Within DFT (PBEsol), ScInZnSe₃ (No. 63) (biaxial ε∥ = -1%, (010) plane) (remark: without LO-TO splitting) is found to have a highest zone-center phonon of 265 cm⁻¹.
Within hybrid DFT (HSE06), CsLi₂CeCl₆ (No. 148) is found to have a largest spin moment on one atom of 0.985 μB.
NbAuAg (No. 67) was studied in DFT (PBEsol), where its formation energy equals -0.11 eV per atom.
CsK₂I₃ (No. 164) (at the lattice parameters of RbK₂I₃) was studied in DFT (PBEsol), where its lowest optical phonon at the zone centre (negative if imaginary) equals 42.10 cm⁻¹, its mean electronic relative permittivity equals 3.030, its long-wavelength refractive index (mean over directions) equals 1.741 and its birefringence (extraordinary less ordinary index) equals 0.009.
Within SevenNet-l3i5 (machine-learned potential), EuFeGe₃ (No. 107) is found to have an elastic constant C44 of 22.99 GPa, a Poisson's ratio (Hill average) of 0.365, a longitudinal speed of sound in a polycrystal of 4.011 km/s, a transverse speed of sound in a polycrystal of 1.852 km/s and an elastic Debye temperature of 233.8 K.
Within DFT (PBEsol), GaAl₅N₆ (No. 157) is found to have a formation energy of -1.32 eV per atom.
Within DFT (r2SCAN), 2H-CuAlO2 (P63/mmc) (-1.2% biaxial strain in the (11-20) plane) is found to have a strain normal to the (11-20) plane of 0.689 %.
Mn2N (Pnnm) was studied in PBEsol+DMFT, where its largest lasting moment of a d shell in the paramagnet equals 2.647 μB and its largest instantaneous moment of a d shell equals 3.116 μB.
Ni₄Au (No. 166) (at a pressure of 4 GPa) was studied in HSEsol (remark: doubtful: the cell isn't fully relaxed), where its density of states within about 0.2 eV of the Fermi level equals 0.440 states/eV per atom, its spin polarisation near the Fermi level equals -54.52 % and its largest spin moment on one atom equals 1.009 μB.
Within DFT (PBEsol), InAl₄AsSb₄ (No. 160) (remark: without LO-TO splitting) is found to have a highest zone-center phonon of 353 cm⁻¹.
Within MN15-L, ordered Ga₀.₇₅Al₀.₂₅N (No. 215) is found to have a calculated smallest direct gap of 2.897 eV. As measured, Ga0.75Al0.25N (alloy, P63mc) has a band gap of 3.95 eV (film, 106 nm, 300 K, spectroscopic ellipsometry).
Cu (Fm-3m) (+2% uniaxial strain along [110]) was studied in EAM (force field), where its energy relative to the unstrained cell equals 1.777 meV/atom and its uniaxial stress, positive in tension equals 2.338 GPa.